Calculated properties

formula & space group & system & theory & result & lab value \\
\hline
CaIrGa4 & Pmma & - & r2SCAN & ε′(633 nm) 15; Im(ε) at 633 nm 30 & - \\
orthorhombic In$_9$Rh$_4$Y$_{11}$ & Cmmm & - & r2SCAN & zz component of the Rh electric-field-gradient tensor in its principal axis system 15.9 ×10²¹ V/m²; electric field gradient asymmetry η at the rhodium nucleus 0.48 & - \\
rhombohedral NiMn$_2$Ti$_3$P$_6$O$_{24}$ & R3 & - & r2SCAN+U & elastic modulus c$_{15}$ 1.1 GPa & - \\
tetragonal AuCu$_2$AsSe$_4$ & I$\bar{4}$2m & - & r2SCAN & ε′(633 nm) 11; Im(ε) at 633 nm 8.1 & - \\
tetragonal CuNiZrSi$_2$ & I$\bar{4}$m2 & - & r2SCAN & cell volume per atom 13.9 A^3/atom & - \\
tetragonal Sn$_3$ScCa$_4$ & I4/mcm & - & r2SCAN & reflectivity for light of wavelength 450 nm 46 %; reflectivity for light of wavelength 550 nm 49 %; reflectivity for light of wavelength 633 nm 47 %; reflectivity for light of wavelength 650 nm 47 % & - \\
cubic Th & Fm$\bar{3}$m & - & r2SCAN & shear modulus μ 41.5 GPa; Young's modulus of elasticity 99.8 GPa; Poisson's ratio 0.20; mass per unit volume 12 g/cc; bulk modulus 55.8 GPa; universal anisotropy index (5G_V/G$_R$ + K$_V$/K$_R$ − 6) 1.1 & shear modulus 28.3 GPa (fcc, 298 K), Young's modulus 68.9 GPa (298 K), Poisson's ratio 0.27 (polycrystal, 295 K), density 11.724 g/cm³ (α, fcc, 298 K, X-ray diffraction), bulk modulus 54 GPa (isothermal, piston-cylinder compression) \\
tetragonal PdCa$_4$ & I4$_1$/amd & - & r2SCAN & bare Drude plasma energy 2.88 eV; lowest bulk plasmon energy 8.95 eV; plasmonic figure of merit −ε′/ε″ at 633 nm 1.8; opaque-surface solar absorptance α$_{sol}$ 29 %; fraction of daylight transmitted by a 10-nm-thick film 61 %; bandwidth of hyperbolic dispersion 0.00 eV & - \\
orthorhombic ordered ScTe$_{0.2}$Se$_{0.8}$ & Immm & - & r2SCAN & bare Drude plasma energy 5.00 eV; minimum unscreened plasma energy over polarizations 4.48 eV; lowest bulk plasmon energy 2.34 eV; width of the transparent region above the plasmon frequency 0.00 eV; plasmonic figure of merit −ε′/ε″ at 633 nm 1.1; opaque-surface solar absorptance α$_{sol}$ 41 % & - \\
Y2PdGa6 & Fm-3m & - & r2SCAN & ε′(633 nm) 5.1; Im(ε) at 633 nm 32 & - \\
Ni12InSb3 & P4/mmm & - & r2SCAN & reflectivity for light of wavelength 450 nm 48 %; reflectivity for light of wavelength 550 nm 60 %; reflectivity for light of wavelength 633 nm 67 %; reflectivity for light of wavelength 650 nm 68 % & - \\
tetragonal NiSr$_2$TeO$_6$ & I4/m & - & r2SCAN+U & effective mass of electrons 0.40 m_e & - \\
HgZnNiF6 & P-31c & - & HSE06 & max. abs. magnetic moment per Ni atom (within atomic spheres) 1.76 Bohr magnetons & - \\
triclinic AuPSe$_4$ & P$\bar{1}$ & - & r2SCAN+SOC & spin splitting ΔE$_{VB}$ 0.00 meV; α (VB spin splitting) 0.00 eV Å; conduction band spin-splitting energy 0.00 meV; spin-splitting parameter α of the conduction band 0.00 eV Å & - \\
tetragonal IrNi$_2$Zr & P4/mmm & 193Ir Mössbauer spectroscopy & r2SCAN & Ir isomer shift δ (vs. Ir metal) 1.14 mm/s & - \\
cubic ZnCuSc$_2$ & Fm$\bar{3}$m & - & r2SCAN & ε′(633 nm) 0.32; Im(ε) at 633 nm 11 & - \\